At the SCAN level, Bi$_5$As$_4$Te [Immm] (remark: doubtful: it includes the strain energy of another functional's geometry) shows a formation energy of 0.07 eV/atom. According to rSCAN, L10 CoPt [P4/mmm] has a density of states within about 0.2 eV of the Fermi level of 0.781 states/eV per atom, a mean Fermi velocity of 4.429 10⁵ m/s, a spin polarisation near the Fermi level of -65.29 % and a largest spin moment on one atom of 2.227 μB. In the lab, it shows an ordered moment of 1.7 μB (for Co, on a powder). At the TASK level, MgGa$_2$SiN$_4$ [I$\bar{4}$2m] shows a hole mass (harmonic mean over directions) of 0.980 m_e. According to DFT (PBEsol), Mo3GeSi5 [I4mm] (+2% biaxial strain in the (110) plane) has a density of states within about 0.2 eV of the Fermi level of 0.116 states/eV per atom, an energy relative to the unstrained cell of 16.88 meV/atom and a mean in-plane stress, positive in tension of 9.574 GPa.